DFT results

DFT-PBE run on Ni4As3Bi [Pmm2] finished: computed band gap = 0.00 eV
DFT (LDA) run on CdGeSe2 [R3m, rhombohedral], two-dimensional structure, layer count 4 finished: computed band gap = 0.00 eV
HSE06@PBE run on monoclinic HNaO finished: computed band gap = 4.88 eV
r²SCAN+SOC run on Cu2Si2Th [P4/nmm, tetragonal], (100) slab, 4.1 Å slab finished: computed band gap = 0.00 eV
HSE06@PBE run on KLi6NaO8Pb2 [P1, triclinic] finished: computed band gap = 2.89 eV
PBE+D3(BJ) run on Cl6PbTi [R3, rhombohedral], two-dimensional structure, 1L finished: computed band gap = 2.01 eV
PBE+D3 run on Bi4SSb4Se6Te5 [Pm, monoclinic] finished: computed band gap = 0.34 eV
r²SCAN+D3(BJ) run on Ga3SeTe2 [Cm, monoclinic] finished: computed band gap = 0.98 eV; vs measured: Ga3SeTe2 (alloy, C2/m): band gap 1.78 eV (nanostructure, room-temperature photoluminescence)
HSE06@PBE run on As2Ga3Sb [Imm2, orthorhombic], (100) slab, 8.2 Å slab finished: computed band gap = 1.44 eV
DFT-PBE run on CdTe2Zn [R3m, rhombohedral], (11-20) slab, 9.0 Å slab finished: computed band gap = 1.51 eV
HSE03 run on AlBN2, film with its surfaces parallel to the (11-20) planes, thickness ≈ 7 Å, indexed as {110} in the underlying cubic cell, Sc substituted for the outermost Al finished: computed band gap = 2.18 eV
HSE06@PBE run on TeZn [F-43m, cubic], (110) slab, 15.0 Å slab finished: computed band gap = 2.51 eV; vs measured: bulk TeZn (zinc blende, F-43m): band gap 2.25 eV
HSE06@PBE run on NNbO [C2/m, monoclinic] finished: computed band gap = 3.01 eV; vs measured: NNbO (P21/c): band gap 2.1 eV (film)
GW (G₀W₀@PBEsol) run on rock-salt FNa [Fm-3m, cubic] finished: computed band gap = 10.76 eV; vs measured: band gap 11.6 eV (NaCl structure)
DFT-PBE run on Ni [Fm-3m, cubic], (111) slab, 12.2 Å slab finished: computed band gap = 0.00 eV; vs measured: bulk Ni (Fm-3m): band gap 0 eV (a metal, no gap)
HSE06@PBE run on InGa2N3 [P63/mcm] finished: computed band gap = 1.75 eV